Formula, Space group, System, lab value, Method, Result
Bi2PS, R-3m, on the lattice of Bi2AsS, -, r2SCAN meta-GGA, density of states within about 0.2 eV of the Fermi level 0.493 states/eV per atom; mean Fermi velocity 8.274 10⁵ m/s
Ag4CuGaAs, P4/mmm, on the lattice of Pd4CuGaAs, -, DFT-LDA, density of states within about 0.2 eV of the Fermi level 0.292 states/eV per atom
CuRh₂Ir₂, No. 8, at a pressure of 20 GPa, -, AM05, density of states within about 0.2 eV of the Fermi level 0.915 states/eV per atom
Al₂Zr, No. 191, -1.5% uniaxial deformation along [1-100], -, HSEsol, "density of states within about 0.2 eV of the Fermi level 0.288 states/eV per atom; mean Fermi velocity 8.234 10⁵ m/s; energy relative to the unstrained cell 2.346 meV/atom; uniaxial stress, positive in tension -2.889 GPa"
Ta₂TiC₂, No. 71, fixed HfTa₂C₂ cell, -, HSE06 hybrid DFT, density of states within about 0.2 eV of the Fermi level 0.282 states/eV per atom
VCoSb, F-43m, at 2.5 GPa, -, PBEsol+SOC, "density of states within about 0.2 eV of the Fermi level 1.258 states/eV per atom; largest spin moment on one atom 1.079 μB; largest orbital moment on one atom, in size 0.015 μB"
TiGaB, P-6m2, -1% biaxial strain in the (0001) plane, -, r2SCAN meta-GGA, "density of states within about 0.2 eV of the Fermi level 0.145 states/eV per atom; energy relative to the unstrained cell 3.581 meV/atom; mean in-plane stress, positive in tension -4.808 GPa"
CdSn3Se4, P4/mmm, +4.5% shear strain between [100] and [001], -, HSE06 hybrid DFT, density of states within about 0.2 eV of the Fermi level 0.048 states/eV per atom; energy relative to the unstrained cell 3.038 meV/atom; shear stress 0.816 GPa
Bi₂Cu₂LaBa, No. 164, -, -, DFT-LDA, density of states within about 0.2 eV of the Fermi level 0.551 states/eV per atom
Ta, No. 229, -1% uniaxial deformation along [001], "unstrained Ta (Im-3m): plasma energy 7.2 eV (295 K, Drude fit), plasma energy 6.2 eV", DFT-LDA, "density of states within about 0.2 eV of the Fermi level 1.297 states/eV per atom; mean Fermi velocity 6.281 10⁵ m/s; energy relative to the unstrained cell 0.929 meV/atom; uniaxial stress, positive in tension -1.724 GPa; Drude plasma energy (mean over directions) 9.023 eV; Drude plasma energy (in the basal plane) 8.952 eV"
La₂BaSe₃, No. 164, -, -, MS0, density of states within about 0.2 eV of the Fermi level 0.400 states/eV per atom
PtMo₃Hf₂, No. 166, -, -, WC, density of states within about 0.2 eV of the Fermi level 0.933 states/eV per atom
ZnCuPdLa, No. 160, -3.6% (11-20) biaxial strain, -, mBEEF, density of states within about 0.2 eV of the Fermi level 0.518 states/eV per atom; mean Fermi velocity 5.296 10⁵ m/s
Zr2VIn3, R-3m, on the lattice of Zr2VAl3, -, AM05, density of states within about 0.2 eV of the Fermi level 0.827 states/eV per atom; spin polarisation near the Fermi level -2.92 %; largest spin moment on one atom 0.522 μB
PtCu2In, I-4m2, -, -, AM05, density of states within about 0.2 eV of the Fermi level 0.330 states/eV per atom; mean Fermi velocity 8.605 10⁵ m/s
MoSi₂, No. 123, -, -, rev-vdW-DF2, density of states within about 0.2 eV of the Fermi level 0.621 states/eV per atom